DFT results

compound & symmetry & theory & result & experiment \\
\hline
Al2MgTe4 & #166 & rev-vdW-DF2 & C13 10.33 GPa; C33 40.20 GPa; C44 9.88 GPa; VRH Poisson's ratio 0.271 & - \\
B2 ruthenium aluminide & #221 & GGA-PBEsol & average volume per atom 13.2 Å^3/atom & volume 13.39 Å³/atom (diffraction) \\
Ta3NaLi2O9 & #164 & r²SCAN & CBM effective mass 0.46 m_0 & - \\
Rb2ThPbSeS3 & Pm & GGA-PBEsol & average volume per atom 30.1 Å^3/atom & - \\